Computed values

[non-SCC DFTB (tight binding)] SiC (space group R3m): atomic volume = 10.8 A^3/atom [expt.: SiC (P3m1): volume = 10.34 Å³/atom (diffraction)]
[DFT-PBEsol] B2NAs (space group C2/m), O substituting for N, under +3% of biaxial strain in the (010) plane (on the ordered crystal's own axes), 25% O (remark: doubtful: the k-mesh, or the interpolation on it, may be too coarse): electronic density of states near the Fermi level (within about 0.4 eV) = 0.112 states/eV per atom
[DFT-PBE] t-HfO2, N_O, 1 in 16 (remark: doubtful: it includes the strain energy of another functional's geometry): substitution energy = 5.38 eV
[DFT-PBEsol] AlIn2As3(11-20) slab (space group P3m1), 8.4 Å film: conduction band minimum below the vacuum level = 3.99 eV
[DFT (LDA)] zinc-blende CdS(110) slab (space group F-43m), 12.4 Å film: ionization energy = 6.17 eV [expt.: CdS (phase not stated): ionisation energy = 6.7 eV (single crystal, (110) face, 1x1 surface)]
[DFT-PBEsol] WGeSi(100) slab (space group I4mm), 8.1 Å film: mean nearest-neighbour (NN) spacing = 2.577 angstrom, film thickness (nucleus to nucleus) = 6.681 angstrom, shortest interatomic distance = 2.505 angstrom
[DFT-PBE] GaIn2P3(100) slab (space group I-4m2), 8.2 Å film: specific surface energy = 0.60 J m⁻²
[PBE+D3] Si2CGe (space group R3m), O_i⁰, 28-atom cell: electronic density of states near the Fermi level (within about 0.4 eV) = 0.100 states/eV per atom
[DFT (LDA)] B20 CoGe(001) slab (space group P213), 9.2 Å film: calculated electronic band gap = 0.00 eV [expt.: bulk CoGe (P213): band gap = 0 eV (metallic, no gap)]
[DFT-r2SCAN] Ba3SiO5 (space group I4/mcm), Sb_Si, 1 in 4: net spin magnetic moment per cell = 1 Bohr magnetons, largest local magnetic moment (spin contribution) = 0.237 Bohr magnetons
[PBE+D3(BJ)] berndtite (SnS2) (space group P-3m1), two-dimensional crystal, 5 layers: cleaving energy = 0.34 J m⁻²
[DFT-PBEsol] Ti2BiNaO6 (space group R3): static dielectric constant = 71.7 [expt.: Na0.5Bi0.5TiO3 (rhombohedral perovskite, R3c): static permittivity = 150 (ceramic, 10 K, IR and THz spectroscopy)]
[DFT-r2SCAN] NbTaO5(100) slab (space group Pmn21), 9.6 Å film: ionization energy = 6.52 eV
[rev-vdW-DF2] chalcopyrite ZnSnP2 (space group I-42d), (110) surface, 6.0 Å film: conduction band minimum below the vacuum level = 5.21 eV [expt.: ZnSnP2 (chalcopyrite, I-42d): electron affinity = 4.25 eV]
[DFT-r2SCAN] GeSb2STe3 (space group R3m), Ge_Te⁰ (next to 6 Sb), 28-atom cell, from the pure elements (remark: doubtful: it includes the strain energy of another functional's geometry): defect formation enthalpy ΔHf = 1.19 eV
[DFT-PBEsol] Sr2N(11-20) slab (space group R-3m), 7.6 Å film: specific surface energy = 0.58 J m⁻²
[DFT-PBEsol] BiCaS2F, two-dimensional crystal: calculated electronic band gap = 0.89 eV
[PBE+U] CrMgO4 (space group Cmcm): calculated electronic band gap = 2.51 eV
[EAM (force field)] ZrGa2-type Al2Ti: atomic volume = 16.6 A^3/atom [expt.: volume = 16.09 Å³/atom (diffraction)]
[DFT-PBE] HfGeSn2O8 (space group Immm): formation enthalpy = -2.06 eV/atom
[DFT-PBE] Cu6Pt(100) slab (space group C2/m), 8.6 Å film: mean nearest-neighbour (NN) spacing = 2.526 angstrom, film thickness (nucleus to nucleus) = 7.794 angstrom, shortest interatomic distance = 2.489 angstrom
[DFT-PBE] ordered PbZr0.5Ti0.5O3 (space group Pmm2): mean electronic dielectric constant ε∞ = 6.145, orientationally averaged refractive index in the long-wavelength limit = 2.479 [expt.: PbZr0.5Ti0.5O3 (alloy, P4mm): refractive index = 2.54 (film, ellipsometry at 633 nm); PbZr0.5Ti0.5O3 (perovskite, P4mm): electronic permittivity = 5.64 (film, spectroscopic ellipsometry)]
[PET-OMat-S (machine-learned potential)] ordered Al0.25Ga0.75P0.5As0.5 (space group R3m) (remark: doubtful: the cell and its end members may not have kept one structure): mixing energy relative to Al2PAs and Ga2PAs in the R3m structure = 4.251 meV/atom
[r²SCAN+rVV10] fluorite-type CoSi2 (space group Fm-3m), (111) surface, 12.3 Å film (remark: doubtful: it includes the strain energy of another functional's geometry): specific surface energy = 1.93 J m⁻²